First-principles data

AM05+SOC predicts that Zr3MnO in Pm-3m has a mean density of states in a window of roughly ±0.2 eV centred on EF of 0.923 states/eV per atom, a maximum atom-resolved spin moment of 3.371 μ_B and a maximum absolute local orbital moment of 0.006 μ_B.
PET-OMAD-S (machine-learned potential) predicts that CoAl₄ in I4/mmm, no. 139 has a bulk elastic modulus of 100 GPa.
GGA-PBEsol gives K₂Cd₂OSe₂ in C2/m, no. 12 (biaxially strained by -3% in the (010) plane) (remark: without LO-TO splitting) a maximum zone-center phonon frequency (no LO-TO splitting) of 596 cm^-1.
HSE predicts that Mg2CdHgTe4 in P3m1 has an a-axis length of 4.610 Å, a c-axis length of 15.03 Å, a mass density of 5.234 g/cm³ and a mean nearest-neighbour (NN) spacing of 2.817 Å.
GGA-PBEsol gives CsCdGaCl₆ in P312, no. 149 an electron band mass of 0.70 m₀.
PET-OMAD-S (machine-learned potential) gives MgCdHgTe₃ in P4̄m2, no. 115 a lowest optical-branch frequency at the BZ center (negative for an imaginary mode) of 14.61 cm^-1, a direction-averaged lattice contribution to the thermal conductivity at 300 K of 1.025 W/(m·K), a κL (⊥ c, 300 K) of 1.147 W/(m·K), a lattice thermal conductivity in the c direction at 300 K of 0.780 W/(m·K) and a direction-averaged lattice contribution to the thermal conductivity at 300 K with every element isotopically pure of 1.032 W/(m·K).
GGA-PBEsol gives NbTi₂SiC₄ in P3m1, no. 156 a c33 of 285.8 GPa, a c44 of 24.80 GPa, a ν_VRH of 0.381, a speed of sound (longitudinal, polycrystalline) of 7.569 km s⁻¹, a polycrystalline transverse sound velocity of 3.321 km s⁻¹ and an elastic-constant Debye temperature TD of 481.0 K.
rVV10 gives AlSeCl₇ in P1, no. 1 a mean atomic volume of 26.4 Å3/atom. In the lab, it shows a volume of 28.02 Å³/atom (diffraction).
vdW-DF3-opt1 predicts that ZnIn₂ in Cmmm, no. 65 has an E_form of 0.11 eV atom⁻¹.
r²SCAN predicts that TaRuNiCu in Pmmm, no. 47 has an E_form of -0.22 eV atom⁻¹.
GGA-PBEsol predicts that ScIrRhAl in I4̄m2, no. 119 has a mean atomic volume of 14.6 Å3/atom.
GGA-PBEsol predicts that AuCu₂SiS₄ in I4̄2m, no. 121 has a lowest optical-branch frequency at the BZ center (negative for an imaginary mode) of 45.15 cm^-1, a basal-plane resistivity due to electron-phonon scattering at 300 K of 93.17 μΩ cm, a phonon-limited resistivity along the c axis at 300 K of 135.7 μΩ cm, an electron-phonon coupling constant λ of 0.506 and a mean free path of electrons at 300 K of 2.460 nm.
r²SCAN predicts that ZrWSi in Fmmm has an E_form of -0.45 eV atom⁻¹.
r²SCAN gives TaNb₃Co₄Si₄ in P4̄3m, no. 215 a static dielectric constant ε0 of 30.7.
HSE gives Y₃RuZn₂ in P4/mmm, no. 123 a lowest optical-branch frequency at the BZ center (negative for an imaginary mode) of 77.81 cm^-1.
MACE-MPA-0 (machine-learned potential) gives wurtzite BeTe an E − EZB of 4.88 meV/atom.